Simulation summary

crystal; space group; system; experiment; functional; remark; result
trigonal SnGe₂SeTe₂; P3m1, trigonal; -; -; DFT (LDA); -; "shear modulus (Hill average) 28.94 GPa; Young's modulus (Hill average) 71.54 GPa; elastic constant C11 103.6 GPa; elastic constant C12 23.60 GPa; elastic constant C13 29.31 GPa"
(10-10)-oriented hexagonal gallium selenide surface; P6₃/mmc, hexagonal; 13.1 Å film; -; MACE-MPA-0 (machine-learned potential); -; surface energy 0.22 J/m²
monoclinic ordered MoS₀.₅Se₁.₅; P2/m, monoclinic; two-dimensional (2D) nanosheet, 2 layers; -; PBE+D3(BJ); -; electron affinity 4.24 eV
(11-20)-oriented 2H-silicon carbide surface; -; 4.6 Å film, hydrogen-capped; bulk SiC (2H, P63mc): band gap 3.3 eV (298 K, indirect, approximate); PBE+D3; -; calculated band gap 3.65 eV
monoclinic InGaSc₂O₆; Cm, monoclinic; -; -; revPBE; -; mean electron mass 0.39 electron masses
rhombohedral NbSSe; R3m, rhombohedral; two-dimensional (2D) nanosheet, 3 layers; -; WC; -; calculated band gap 0.00 eV
cubic tantalum; Im-3m, cubic; neutral carbon at an interstitial site, 32-atom cell, from the pure elements; -; DFT-PBE; doubtful: it includes the strain energy of another functional's geometry; defect formation energy -0.57 eV
monoclinic HfTiSi₂Ge₂; P2, monoclinic; -; -; DFT (r2SCAN); -; mean distance from Hf to its 10 nearest neighbours 2.794 Å
monoclinic PtPdSe₄; P2₁/c, monoclinic; -; -; DFT (LDA); doubtful: it includes the strain energy of another functional's geometry; energy of formation -0.25 eV per atom
monoclinic Be₂Zn₄TeS₂Se₃; Cm, monoclinic; -; -; PBE+D3; doubtful: it includes the strain energy of another functional's geometry; energy of formation -0.69 eV per atom
rhombohedral Bi₂Te₂Se; R-3m, rhombohedral; -; band gap 0.3 eV (kawazulite, rhombohedral tetradymite-type, single crystal, 295 K, infrared reflectance with Kramers-Kronig analysis); GLLB-SC; -; calculated band gap 0.32 eV
(001)-oriented α-cristobalite germanium dioxide surface; P4₁2₁2, tetragonal; 11.0 Å film; bulk GeO2 (rutile, P42/mnm): band gap 4.68 eV (10 K, optical absorption); DFT-PBE; -; calculated smallest direct gap 2.058 eV